{"formula": "NiRe2Na2O7", "sg": "Cmcm", "xc": "PBE+U", "largest spin moment on one atom [μB]": 1.730}
{"formula": "Mo2WTa", "sg": "P2/m", "case": "biaxial ε_∥ = +1%, (001) plane", "xc": "DFT-PBE", "longest distance from W to its first shell of neighbours [Å]": 2.814, "strain normal to the (001) plane [%]": -0.899}
{"formula": "Nb2Ta2TiN5", "sg": "C2/m", "xc": "SevenNet-l3i5 (machine-learned potential)", "lowest optical phonon at the zone centre (negative if imaginary) [cm⁻¹]": 83.11}
{"formula": "WTaS4", "sg": "P-6m2", "xc": "DFT (LDA)", "remark": "doubtful: it includes the strain energy of another functional's geometry", "energy of formation [eV per atom]": -1.12}
{"formula": "TiZrHfN3", "sg": "I4mm", "case": "biaxial ε_∥ = +2.25%, (100) plane", "xc": "SevenNet-l3i5 (machine-learned potential)", "volume [Å³ per atom]": 11.6}
{"formula": "TiCu", "sg": "R-3m", "xc": "PET-OMAD-S (machine-learned potential)", "remark": "without LO-TO splitting", "top optical phonon [cm⁻¹]": 234}
{"formula": "spinel CdCr2S4", "sg": "Fd-3m", "case": "+2.25% biaxial strain in the (001) plane", "xc": "DFT-PBE", "volume [Å³ per atom]": 19.9, "experiment": "unstrained CdCr2S4 (Fd-3m): volume 19.05 Å³/atom (diffraction)"}
{"formula": "antiferrodistortive TiSrO3", "case": "biaxial ε_∥ = -2.4%, (001) plane", "xc": "DFT-PBE", "lattice constant a [Å]": 5.430, "lattice constant c [Å]": 8.048, "density [g/cm³]": 5.136, "mean distance to the nearest neighbour [Å]": 2.086, "shortest distance from Sr to its first shell of neighbours [Å]": 2.604, "longest distance from Sr to its first shell of neighbours [Å]": 2.971, "experiment": "unstrained TiSrO3 (I4/mcm): a = 5.507, c = 7.796 Å (50 K); unstrained TiSrO3 (Pm-3m): density 5.1 g/cm³"}
{"formula": "NbZrSiGe", "sg": "Pmmm", "xc": "PET-OMAD-S (machine-learned potential)", "energy of formation [eV per atom]": -0.48}
{"formula": "Sn2LaCsO6", "sg": "I-42m", "xc": "SevenNet-l3i5 (machine-learned potential)", "lowest optical phonon at the zone centre (negative if imaginary) [cm⁻¹]": -115.5}
{"formula": "Ta3Ti", "sg": "R-3m", "xc": "MACE-MPA-0 (machine-learned potential)", "volume [Å³ per atom]": 17.8}
{"formula": "marcasite FeS2", "sg": "Pnnm", "case": "-1.5% biaxial strain in the (001) plane", "xc": "DFT-PBE", "lowest optical phonon at the zone centre (negative if imaginary) [cm⁻¹]": 205.7, "mean electronic relative permittivity": 19.39, "long-wavelength refractive index (mean over directions)": 4.403, "experiment": "unstrained FeS2 (Pa-3): electronic permittivity 21.32 (infrared reflectivity oscillator fit), refractive index 2.6 (at 550 nm)"}